First-principles data

* α-quartz-type gallium(III) arsenate: HSE06 calculated E_gap 5.44 eV
* orthorhombic GaGd₄SbS₉ [Aea2, no. 41]: HSE06 calculated E_gap 3.13 eV; vs expt.: band gap 2.41 eV (orthorhombic)
* tetragonal NiLaO₂ [P4/mmm, no. 123]: vdW-DF-cx calculated E_gap 0.00 eV
* tetragonal Pb₂RbBr₅ [I4/mcm, no. 140]: HSE06 calculated E_gap 3.88 eV; vs expt.: optical gap 3.47 eV (polarized optical absorption edge)
* hexagonal Ba₄Ge₃S₉Cl₂ [P6₃, no. 173]: r²SCAN+D3 calculated E_gap 3.09 eV; vs expt.: band gap 2.91 eV (hexagonal)
* monoclinic In₂Na₂SiS₆ [Cc, no. 9]: rev-vdW-DF2 calculated E_gap 2.17 eV; vs expt.: band gap 3.27 eV (monoclinic)
* monazite lanthanum(III) phosphate: HSEsol calculated E_gap 7.56 eV; vs expt.: band gap 8.7 eV
* orthorhombic TiOBr (titanium(III) oxybromide) [Pmmn, no. 59]: HSE06+D3 calculated E_gap 2.14 eV; vs expt.: band gap 2.0 eV (single crystal, transmittance edge)
* monoclinic CuCaP₂O₇ [P2₁/c, no. 14]: HSE06+D3 calculated E_gap 4.29 eV
* K3NaSn3Se8 [P4/nbm], on the r2SCAN+rVV10 structure: HSE06 with spin-orbit coupling calculated E_gap 2.29 eV; vs expt.: K3NaSn3Se8 (tetragonal): band gap 2.2 eV
* orthorhombic Ag₂GeS₃ [Cmc2₁, no. 36], structure from r2SCAN relaxation: CAM-B3LYP calculated E_gap 4.31 eV; vs expt.: band gap 1.98 eV (optical absorption edge)
* monoclinic EuKGeS₄ [P2₁, no. 4]: r²SCAN0 calculated E_gap 2.07 eV; vs expt.: band gap 1.71 eV (monoclinic)
* alpha-GeSe [Pnma]: r²SCANh calculated E_gap 1.53 eV; vs expt.: band gap 1.0 eV (single crystal, optical absorption)
* rock salt caesium fluoride [Fm3̄m, no. 225], structure from r2SCAN relaxation: mTASK calculated E_gap 8.81 eV; vs expt.: band gap 10.0 eV
* antifluorite Rb2O [Fm-3m]: BEEF-vdW calculated E_gap 1.25 eV
* orthorhombic SbSeI (antimony selenide iodide) [Pnma, no. 62]: HSE06, corrected for spin-orbit coupling calculated E_gap 1.85 eV; vs expt.: band gap 1.7 eV (powder, diffuse reflectance)